We ran r²SCAN+rVV10 on Ru2FeAl in Fm-3m and found that its largest atomic moment is 3.10 μB, its magnetisation is 0.00 T, its size of the spin polarisation at Fermi level is 0.0 % and its lead of parallel spins over the best other order is -51 meV per magnetic atom.
When Fe₂Sr₃O₄Cl₂ in #139 is calculated with r²SCAN+U, the largest atomic moment is 3.40 μB, the magnetisation is 0.00 T and the lead of parallel spins over the best other order is -130 meV per magnetic atom. When it is measured, the ordered moment is 2.82 μB (for Fe).